DFT results

According to PBEsol+U, Ba₂FeInO₆ [Fm-3m] (remark: not the ground state) has a magnetic moment of 0.34 μB/atom.
Experimentally, LaCuO2 (R-3m) has a volume of 18.10 Å³/atom (diffraction). At the MACE-MPA-0 (machine-learned potential) level, LaCuO₂ [Pmma] shows a volume of 16.5 Å³/atom.